{"formula": "orthorhombic HfSnO4", "sg": "Cmmm, orthorhombic", "case": "[100] axis strained uniaxially by +2.4%", "xc": "DFT-PBEsol", "average strain perpendicular to the loading direction [%]": -0.335}
{"formula": "B2 MgAu", "xc": "MACE-MPA-0 (machine-learned potential)", "G_VRH [GPa]": 27.73, "E_VRH [GPa]": 74.05, "elastic constant C11 [GPa]": 91.94, "elastic constant C12 [GPa]": 66.23, "elastic constant C44 [GPa]": 46.10}
{"formula": "tetragonal ordered Hf0.5Zr0.5SiO4", "sg": "I-4m2, tetragonal", "case": "[001] axis strained uniaxially by +2%", "xc": "PET-OMat-S+D3(BJ) (machine-learned potential)", "E_strain [meV per atom]": 4.819, "uniaxial stress (tension positive) [GPa]": 6.909}
{"formula": "monoclinic selenium monosulfide", "sg": "P2, monoclinic", "case": "under 1.5 GPa", "xc": "PBE+D3(BJ)", "remark": "doubtful", "c [angstrom]": 6.953, "shortest S–X distance (X in the first shell) [angstrom]": 2.095}
{"formula": "hexagonal MoSeTe", "sg": "P6_3mc, hexagonal", "xc": "DFT (LDA)", "theoretical VBM–CBM gap [eV]": 0.6}
{"formula": "hexagonal cobalt monogermanide", "sg": "P6_3/mmc, hexagonal", "xc": "DFT-PBEsol", "mean atomic volume [Å^3/atom]": 16}
{"formula": "trigonal Ta6CN2", "sg": "P312, trigonal", "case": "+1.6% equibiaxial strain in (10-10)", "xc": "DFT-PBE", "mean atomic volume [Å^3/atom]": 14}
{"formula": "orthorhombic Nb2VN3", "sg": "Immm, orthorhombic", "xc": "DFT-PBE", "magnetic moment per atom [μB per atom]": 0.2}
{"formula": "Ba2FeNbO6", "sg": "P4/mmm", "xc": "DFT-PBEsol", "remark": "not the ground state", "E_f [eV atom⁻¹]": -2.6}
{"formula": "cubic Zr3VC4", "sg": "Pm-3m, cubic", "case": "at the lattice parameters of Zr3TaC4", "xc": "PET-OMat-S (machine-learned potential)", "bulk modulus B [GPa]": 198}
{"formula": "monoclinic Ti7NbN8", "sg": "C2/m, monoclinic", "case": "[100] axis strained uniaxially by -1%", "xc": "DFT-PBEsol", "average DOS within approximately ±0.4 eV of the Fermi level [states/eV per atom]": 0.415, "E_strain [meV per atom]": 1.214, "uniaxial stress (tension positive) [GPa]": -4.069}
{"formula": "hexagonal LaCu2", "sg": "P6/mmm, hexagonal", "xc": "DFT-r2SCAN", "mean atomic volume [Å^3/atom]": 21, "experimental value": "volume 20.76 Å³/atom (diffraction)"}